Simulation summary

[HSE06] Pb3O4 in #55, +0.5% uniaxial strain along [100]: average volume per atom = 17.5 Å³ per atom; vs measured: unstrained Pb3O4 (P42/mbc): volume 18.20 Å³/atom (293 K, diffraction)
[HISS] TaW3Cu2 in #65, +3% uniaxial strain along [010]: average volume per atom = 15.2 Å³ per atom
[r2SCAN] ordered Cd0.4Hg0.2Zn0.4Te in #160, R3m order with 40% unlike pairs: average volume per atom = 32.6 Å³ per atom
[r2SCAN] Y2TeO6 in #121: average volume per atom = 14.3 Å³ per atom; vs measured: Y2TeO6 (P212121): volume 13.08 Å³/atom (293 K, diffraction)
[LDA] ZrS2 in #166: average volume per atom = 21.7 Å³ per atom
[optB88-vdW] CsAuBr2 in P4/nmm: average volume per atom = 34.7 Å³ per atom
[MACE-MPA-0 (machine-learned potential)] K2BaIrO5 in #71, +1% biaxial strain in the (001) plane: average volume per atom = 17.0 Å³ per atom
[HSE06] Cr2B in #140, -1% uniaxial strain along [001]: average volume per atom = 9.0 Å³ per atom; vs measured: unstrained Cr2B (I4/mcm): volume 9.67 Å³/atom (diffraction)
[PBEsol] MgNi8 in #139, spins ferromagnetic: average volume per atom = 10.9 Å³ per atom
[r2SCAN] Cr3Te2Se2 in #12, spins alternating (010) planes: average volume per atom = 22.4 Å³ per atom
[LDA] Br in #12, at 6 GPa: average volume per atom = 24.0 Å³ per atom; vs measured: Br (Cmce) at ambient pressure: volume 32.25 Å³/atom (80 K, diffraction)
[SevenNet-l3i5 (machine-learned potential)] cubic K2GeF6: average volume per atom = 16.3 Å³ per atom; vs measured: K2GeF6 (P-3m1): volume 14.13 Å³/atom (diffraction)
[MS-B86bl] V2CrTi in #123: average volume per atom = 13.5 Å³ per atom
[r2SCAN] TaSiC2 in Pmm2: average volume per atom = 11.6 Å³ per atom
[GAM] Ga2BN3 in Imm2, at 2.5 GPa: average volume per atom = 9.7 Å³ per atom
[HSE06] chalcopyrite MgSiP2, +1% uniaxial strain along [100]: average volume per atom = 20.8 Å³ per atom; vs measured: unstrained MgSiP2 (I-42d): volume 20.65 Å³/atom (diffraction)